1. Cr5Fe3 (Cmmm): MACE-MPA-0 (machine-learned potential) lowest optical phonon at the zone centre (negative if imaginary) 136.8 cm⁻¹
2. Sr3Ir (P6322): r2SCAN+rVV10 volume 39.8 Å³/atom
3. Li2TeF6 (P-31c): PBEsol formation energy -2.39 eV/atom
4. Ca2ZnSb2 (C2/m): r2SCAN volume 27.4 Å³/atom
5. YAlCl6 (C2): vdW-DF-C09 (remark: doubtful) hole mass (harmonic mean over directions) 1.931 m_e
6. BaSbH (P1): PBEsol shear modulus (Hill average) 16.19 GPa, Young's modulus (Hill average) 41.33 GPa, Poisson's ratio (Hill average) 0.276, longitudinal speed of sound in a polycrystal 3.177 km/s, transverse speed of sound in a polycrystal 1.766 km/s
7. Ni5Ag3In4 (P3m1): LDA density of states within about 0.4 eV of the Fermi level 0.647 states/eV per atom
8. Hf3CoNi2Si3 (P3m1): MS1 density of states within about 0.2 eV of the Fermi level 0.536 states/eV per atom
9. Co3CuAl3 (R3m), uniaxial strain ∥ [0001]: -1.5%: PBEsol (remark: doubtful) volume 12.2 Å³/atom
10. monoclinic CdSiO3, uniaxial strain ∥ [010]: -2%: PBEsol+D3 calculated smallest direct gap 2.718 eV; vs measured: unstrained CdSiO3 (P21/c): band gap = 5.1 eV (powder, 10 K, synchrotron UV-VUV luminescence excitation edge)
11. BaCaO2 (P4/mmm): PBEsol volume 17.6 Å³/atom
12. PtV2SnS8 (P2/m): PBEsol+DMFT largest lasting moment of a d shell in the paramagnet 1.163 μB, largest instantaneous moment of a d shell 2.012 μB, mass enhancement of the quasiparticles 1.972